Simulation summary

Compound & Symmetry & System & Theory & Remark & Result & expt. \\
\hline
polar orthorhombic (Pca21) ZrO2 with Sr on 6.25% of the cation sites and compensating vacancies on 3.12% of the O sites & - & (001) film at 0% biaxial strain, one quasi-random Zr30Sr2O62 cell & PBEsol & not checked against measurements & unit-cell parameter a 5.279 Å; b lattice parameter 5.056 Å; c 5.122 Å & - \\
(Zn, Si)-codoped Al$_{0.75}$Sc$_{0.25}$N in the rocksalt structure (8.33% and 8.33% of cation sites, respectively) & - & fully relaxed, single Al$_{28}$Sc$_{12}$Si$_{4}$Zn$_{4}$N$_{48}$ SQS & r2SCAN+rVV10 & not checked against measurements & unit-cell parameter a 4.180 Å & - \\
wurtzite GaN with Y on 8.33% of the cation sites & - & (0001) film at -1% biaxial strain, one quasi-random Ga44Y4N48 cell & PBEsol & not checked against measurements & unit-cell parameter a 3.203 Å; c 5.254 Å & - \\
Heusler AlCu$_{2}$Hf & Fm$\bar{3}$m & - & RPBE & - & a-axis lattice constant 6.271 Å & a = 6.172 Å (L2_1 (Heusler)) \\
germanium-alloyed rutile TiO$_{2}$ containing 1 Ge in place of Ti per 8 formula units & - & (110) epilayer with +2% strain along both in-plane directions, space group C2/m, axes as in undistorted rutile, ordered a ≤ b & r2SCAN+rVV10 & not checked against measurements; for one orientation of the dopants & cell parameter a 4.584 Å; b-axis lattice constant 4.584 Å; lattice constant c 3.004 Å; volume per f.u. 31.55 Å^3; maximum angular distortion of the unit cell from 90° 1.6 deg & - \\
GaN in the flat-layer P6_3/mmc-type hexagonal structure (planarity imposed), 8.33% of cation sites occupied by Gd & - & Ga$_{44}$Gd$_{4}$N$_{48}$ SQS supercell, one configuration, coherent with wurtzite (0001) at +2% biaxial strain & r2SCAN+rVV10 & not checked against measurements & unit-cell parameter a 3.300 Å; c 4.906 Å & - \\
B3-type Al$_{0.75}$Sc$_{0.25}$N with Y at 12.5% cation-site occupancy & - & fully relaxed, single Al$_{30}$Sc$_{12}$Y$_{6}$N$_{48}$ SQS & LDA & not checked against measurements & unit-cell parameter a 4.557 Å & - \\
(Mg, O)-codoped zb-Al$_{0.67}$Sc$_{0.33}$N (Mg on 4.17% of cation sites, O on 4.17% of anion sites) & - & fully relaxed, single Al$_{30}$Sc$_{16}$Mg$_{2}$N$_{46}$O$_{2}$ SQS & r2SCAN & not checked against measurements & unit-cell parameter a 4.547 Å & - \\
Ir & Fm-3m & under a constant hydrostatic tension of 2 GPa & r2SCAN & - & a-axis lattice constant 3.850 Å & - \\
Al/Ta co-substituted Pca2₁ HfO$_{2}$ (Al on 6.25% of cation sites, Ta on 6.25% of cation sites) & - & fully relaxed, single Hf$_{28}$Al$_{2}$Ta$_{2}$O$_{64}$ SQS & r2SCAN & not checked against measurements & unit-cell parameter a 5.256 Å; b lattice parameter 4.991 Å; c 5.036 Å & - \\
Ruddlesden-Popper Ba2HfO4 & - & stress-free, space group I4/mmm, the ideal Ruddlesden-Popper cell's axes a ≤ b & LDA & this method missed its lab check & cell parameter a 4.115 Å; b-axis lattice constant 4.115 Å; lattice constant c 13.222 Å; volume per f.u. 111.95 Å^3 & - \\
Al$_{0.67}$Sc$_{0.33}$N in the flat-layer P6_3/mmc-type hexagonal structure (planarity imposed), 8.33% of cation sites occupied by B & - & Al$_{28}$Sc$_{16}$B$_{4}$N$_{48}$ SQS supercell, one configuration, coherent with wurtzite (0001) at -1% biaxial strain & r2SCAN & not checked against measurements & unit-cell parameter a 3.215 Å; c 4.702 Å & - \\
Mg-doped polar orthorhombic HfO$_{2}$ (Pca2₁) with Mg on 3.12% of cation sites and charge-compensating vacancies on 1.56% of O sites & - & (111) film, in-plane biaxial strain -1%, a single quasi-random Hf$_{31}$MgO$_{63}$ configuration & PBEsol & not checked against measurements & unit-cell parameter a 5.199 Å; b lattice parameter 5.004 Å; c 5.035 Å & - \\
polar orthorhombic (Pca21) ZrO2 with Er on 18.8% of the cation sites and compensating vacancies on 4.69% of the O sites & - & stress-free, one quasi-random Zr26Er6O61 cell & r2SCAN & not checked against measurements; the polar phase is strongly distorted; a more distorted form of the stress-free polar phase is lower & unit-cell parameter a 5.255 Å; b lattice parameter 5.134 Å; c 5.171 Å & - \\
AlN (wurtzite), Ge content 12.5% of cation sites, compensating cation vacancies 4.17% of cation sites & - & fully relaxed, single Al$_{40}$Ge$_{6}$N$_{48}$ SQS & HSE06 & not checked against measurements & unit-cell parameter a 3.114 Å; c 4.984 Å & - \\
In$_{2}$LiRh & Fm$\bar{3}$m & - & r2SCAN & - & a-axis lattice constant 6.465 Å & - \\
zinc-blende-type GaN alloyed with Sr and Zr at cation fractions of 8.33% and 8.33%, respectively & - & fully relaxed, single Ga$_{40}$Sr$_{4}$Zr$_{4}$N$_{48}$ SQS & r2SCAN+rVV10 & not checked against measurements & unit-cell parameter a 4.609 Å & - \\
Ga$_{0.75}$Sc$_{0.25}$N in the flat-layer P6_3/mmc-type hexagonal structure (planarity imposed), 12.5% of cation sites occupied by Y & - & fully relaxed, single Ga$_{30}$Sc$_{12}$Y$_{6}$N$_{48}$ SQS & r2SCAN+rVV10 & not checked against measurements & unit-cell parameter a 3.499 Å; c 4.631 Å & - \\
Pca2_1 ZrO$_{2}$:Si with 6.25% Si on the cation sublattice and 1.56% uncompensated O vacancies on the O sublattice & - & fully relaxed, single Zr$_{30}$Si$_{2}$O$_{63}$ SQS & r2SCAN & not checked against measurements & unit-cell parameter a 5.305 Å; b lattice parameter 5.056 Å; c 5.062 Å & - \\
P$_{3}$Pd$_{7}$ & R$\bar{3}$ & - & r2SCAN & - & unit-cell parameter a referred to hexagonal axes 11.989 Å; lattice parameter c (hexagonal setting) 7.121 Å & - \\
D022-TiGa3 & I4/mmm & - & r2SCAN & - & a-axis lattice constant 3.762 Å; lattice constant c 8.731 Å & a = 3.789, c = 8.734 Å (D022) \\
AlN in the flat-layer P6_3/mmc-type hexagonal structure (planarity imposed), 33.3% of cation sites occupied by Lu & - & fully relaxed, single Al$_{32}$Lu$_{16}$N$_{48}$ SQS & r2SCAN+rVV10 & not checked against measurements & unit-cell parameter a 3.481 Å; c 4.444 Å & - \\
polar orthorhombic (Pca21) HfO2 with Ce on 6.25% of the cation sites, with the dopants filling adjacent cation planes in turn, normal to the polar phase's b axis & - & stress-free, Hf30Ce2O64 cell & HSE06 & not checked against measurements & unit-cell parameter a 5.265 Å; b lattice parameter 5.060 Å; c 5.086 Å & - \\
B3-type GaN with Dy at 33.3% cation-site occupancy & - & fully relaxed, single Ga$_{32}$Dy$_{16}$N$_{48}$ SQS & PBEsol & not checked against measurements & unit-cell parameter a 4.738 Å & - \\
Rh$_{2}$Si$_{2}$Y & I4/mmm & - & r2SCAN & - & a-axis lattice constant 4.0409 Å; lattice constant c 9.9516 Å & a = 4.018, c = 9.897 Å (powder, X-ray diffraction) \\
Pca2₁ ZrO$_{2}$:N (3.12% anion-site substitution, 1.56% of O sites vacant for charge compensation) & - & epitaxial (001) film, in-plane biaxial strain of -2%, Zr$_{32}$O$_{61}$N$_{2}$ supercell & r2SCAN+rVV10 & not checked against measurements & unit-cell parameter a 5.161 Å; b lattice parameter 4.963 Å; c 5.172 Å & - \\
Al$_{0.67}$Sc$_{0.33}$N in the flat-layer P6_3/mmc-type hexagonal structure (planarity imposed), 50% of cation sites occupied by Ga & - & fully relaxed, single Ga$_{24}$Sc$_{16}$Al$_{8}$N$_{48}$ SQS & PBEsol & - & unit-cell parameter a 3.448 Å; c 4.469 Å & - \\
layered hexagonal (held flat) ZnO with Sr on 25% of the cation sites & - & stress-free, one quasi-random Zn36Sr12O48 cell & PBEsol & not checked against measurements & unit-cell parameter a 3.573 Å; c 4.792 Å & - \\
B3-type Ga$_{0.75}$Sc$_{0.25}$N with Lu at 2.08% cation-site occupancy & - & fully relaxed, single Ga$_{35}$Sc$_{12}$LuN$_{48}$ SQS & r2SCAN+rVV10 & not checked against measurements & unit-cell parameter a 4.596 Å & - \\
GaN in the flat-layer P6_3/mmc-type hexagonal structure (planarity imposed), 16.7% of cation sites occupied by Y & - & Ga$_{40}$Y$_{8}$N$_{48}$ SQS supercell, one configuration, coherent with wurtzite (0001) at +1% biaxial strain & r2SCAN+rVV10 & not checked against measurements & unit-cell parameter a 3.317 Å; c 5.013 Å & - \\
CsCl-type RhSc & - & - & r2SCAN & - & a-axis lattice constant 3.210 Å & a = 3.206 Å (experimental lattice constant quoted from earlier work) \\
Pca2_1 ZrO$_{2}$:Sn with 3.12% Sn on the cation sublattice and 1.56% uncompensated O vacancies on the O sublattice & - & fully relaxed, single Zr$_{31}$SnO$_{63}$ SQS & r2SCAN+rVV10 & not checked against measurements & unit-cell parameter a 5.282 Å; b lattice parameter 5.052 Å; c 5.092 Å & - \\